DFT results

When tetragonal intermetallic WRu₃Al₂ (space group P4/mmm) (under biaxial strain of +2% in the (100) plane, other dimensions fixed) is calculated with r2SCAN+SOC, the theoretical E_gap is 0.0 eV.
We ran r2SCAN on monoclinic NbAs₂ (niobium diarsenide) (space group C2/m) (ε_biax = +1.5% in the (100) plane) and found that its cell volume per atom is 19 A^3/atom. Experiment gives unstrained NbAs2 (C2/m) a volume of 18.01 Å³/atom (295 K, diffraction).
We ran PBEsol on trigonal B₂NP (space group P3m1) (ε_biax = +3% in the (101̄0) plane) and found that its cell volume per atom is 9 A^3/atom.
We ran vdW-DF2 on rhombohedral iridium nickel germanide (IrNi₂Ge₄) (space group R3̄m) and found that its theoretical E_gap is 0.0 eV.